DFT results

Compound; Symmetry; System; Functional; Remark; Result; expt.
PNO2F6; #12; at 1 GPa; HSE06+D3; -; volume per atom 11.6 A^3/atom; -
low cristobalite (silicon(IV) oxide); -; [001]–[100] shear strain: +2.25%; TPSS; -; calculated bandgap energy 6.14 eV; unstrained SiO2 (phase not stated): band gap 8.6 eV (bulk)
magnesium mercury sulfide (MgHg2S3); #9; +2.4% axial strain in the [010] direction; r2SCAN; -; "energy difference ΔE with respect to the unstrained lattice 2.073 meV atom⁻¹; uniaxial stress (+ tensile, − compressive) 1.150 GPa"; -
1T-niobium(IV) selenide; -; -1.2% axial strain in the [11-20] direction; GFN1-xTB (tight binding); -; volume per atom 17.2 A^3/atom; unstrained NbSe2 (P-6m2): volume 21.56 Å³/atom (diffraction)
TaW5Cr intermetallic; #42; -; r2SCAN; -; "density ρ 17.54 g/cc; mean NN distance 2.668 Å; a-axis length 3.154 Å; lattice parameter b 4.476 Å; unit cell dimension c 30.91 Å; average Cr-site bond length (8 nearest neighbors) 2.658 Å"; -
scandium nickel oxide (ScNi7O12); #204; -; CHGNet 0.3.0 (machine-learned potential); -; lowest zone-center optical phonon frequency (negative if imaginary) -154.2 cm⁻¹; -
potassium magnesium bismuth chloride (KMgBiCl6); #149; at 3 GPa; PBEsol+D3(BJ); doubtful; me* 1.05 mₑ; -
Sr3Sb2P; #189; -; TM; -; enthalpy of formation -1.01 eV per atom; -